Calculated properties

Compound, Space group, System, Theory, Result, observed
Ba₄Bi₃LiO₁₁, "Amm2, No. 38", -, r2SCAN, density 6.93 g/cm³; energy above competing phases 61 meV/atom; cohesive energy 4.52 eV/atom, -
Ge₂Mn, "I4/mcm, No. 140", Co in dilute solid solution, r2SCAN, heat of solution of Co -0.52 eV; heat of solution of Co at saturation -0.12 eV; change of volume by one atom of Co 1.0 Å³, -
Bi₁₂O₂₈ReTa₃, "P1, No. 1", -, r2SCAN, energy of formation -1.78 eV per atom, -
O₁₄Sr₅W₃, "Aea2, No. 41", lanthanum-for-strontium substitution, the study of a defect in HSE06 (with r2SCAN's lattice and size correction), "defect's donor level by HSE06, below the conduction-band bottom 0.63 eV; defect's deepest level by HSE06, from the nearer band edge 0.63 eV", -
Ca₄CuGa₃, "Pmm2, No. 25", -, r2SCAN+rVV10, volume 25.2 Å³ per atom, -
Hg2GeO4, Pnma, -, HSE06, computed least direct gap 1.48 eV, -
LiSe₈Zr₄, "R3̄m, No. 166", -, r2SCAN, shear modulus 21 GPa; Young's modulus 51 GPa, -
SiTaZr, "I4/mmm, No. 139", -, r2SCAN, volume 18.1 Å³ per atom, -
1T-S₂Zr, -, -, DD-RSH-CAM with spin-orbit coupling, computed band gap 1.84 eV, "band gap 1.78 eV (single crystal, optical absorption)"
BaCo₂P₂, "I4/mmm, No. 139", -, r2SCAN, density 5.90 g/cm³; energy above competing phases -92 meV/atom; cohesive energy 4.51 eV/atom; states at Fermi level 0.48 per eV per atom, -
ordered ZnTe₀.₂₅S₀.₇₅(010) surface, "Pmm2, No. 25", -, "HSE06, as a correction to r2SCAN+rVV10", ionisation energy by HSE06 5.55 eV; electron affinity by HSE06 at the most stable face 3.50 eV, -
LiSe₅Sn₄, "I4/m, No. 87", -, r2SCAN, density 5.72 g/cm³; energy above competing phases 41 meV/atom; cohesive energy 3.29 eV/atom; states at Fermi level 0.32 per eV per atom, -
Au₃Li₂Sm, "P6₃/mmc, No. 194", -, r2SCAN, volume 18.8 Å³ per atom, -
AuCsS₃Sn(010) surface, "C2/m, No. 12", -, r2SCAN+rVV10, surface energy 0.24 J/m², -
BiBrMgS₂(312) surface, "C2/m, No. 12", -, r2SCAN, surface energy 0.35 J/m², -
Cr₂NRh₂, "R3̄m, No. 166", -, r2SCAN+rVV10, bulk modulus 221 GPa, -
Y2CoNi5, R3m, (0001) surface, r2SCAN, adsorption energy of H by r2SCAN -0.77 eV; adsorption energy of O by r2SCAN -2.22 eV; adsorption energy of H less that of O by r2SCAN 1.45 eV, -
Y3RuCu2, P4/mmm, -, r2SCAN, density 6.71 g/cm³; energy above competing phases 5 meV/atom; cohesive energy 4.70 eV/atom; states at Fermi level 0.57 per eV per atom, -
tetradymite (Bi2Te2S), R-3m, (0001) surface, "HSE06, as a correction to r2SCAN+rVV10", ionisation energy by HSE06 5.36 eV; electron affinity by HSE06 at the most stable face 4.57 eV, -
BiCoO₃, "Pnma, No. 62", face: (0 1 0), r2SCAN+rVV10, surface energy of the lowest termination of (010) 0.70 J/m²; work function of the lowest termination of (010) 3.13 eV, -
AlScY(011) surface, "Cmcm, No. 63", -, r2SCAN, surface energy 1.39 J/m², -
ordered Cu₂Sn₀.₇₅Ge₀.₂₅S₃, "P1, No. 1", -, HSE06, density 4.59 g/cm³; energy above competing phases 3 meV/atom, -
Ca₂N₂Pt, "I4/mmm, No. 139", -, r2SCAN, bulk modulus 94 GPa, -
CaN₂Nb, "R3̄m, No. 166", -, r2SCAN, density 5.53 g/cm³; energy above competing phases 18 meV/atom; cohesive energy 5.89 eV/atom; states at Fermi level 0.41 per eV per atom, -
Fe₃Pd₁₃(111) surface, "Amm2, No. 38", -, RPBE, adsorption energy of H by RPBE -0.28 eV; adsorption energy of S by RPBE -1.494 eV; adsorption energy of H less that of S by RPBE 1.21 eV, -
LiNi₄O₅(312̄) surface, "C2/m, No. 12", -, r2SCAN, adsorption energy of whole H2 in r2SCAN -0.13 eV, -
monoclinic Ga₂O₃, -, vanadium-for-gallium substitution, the study of a defect in HSE06 (with r2SCAN's lattice and size correction), "defect's donor level by HSE06, below the conduction-band bottom 1.93 eV; defect's deepest level by HSE06, from the nearer band edge 1.93 eV", -
Na₂NbO₁₂PSi₂Zr, "Cc, No. 9", -, r2SCAN, energy of formation -2.89 eV per atom, -
IrSbSe4, C2/m, -, HSE06, computed band gap 0.98 eV, -
Al₆MoZr(111) surface, "P4/mmm, No. 123", -, r2SCAN+rVV10, work function 4.20 eV, -
As₄BeSi₂Zn, "I4̄, No. 82", indium-for-silicon substitution, "the study of a defect (r2SCAN, against HSE06's band edges)", "defect's formation energy in mid-gap, under the growth that favours it 0.07 eV; defect's formation energy in mid-gap on its cheapest site, under the growth that favours it 0.07 eV", -
beta1-NiZn(101) surface, -, -, "RPA, on RPBE's structures", adsorption energy of CO in the RPA -1.23 eV, -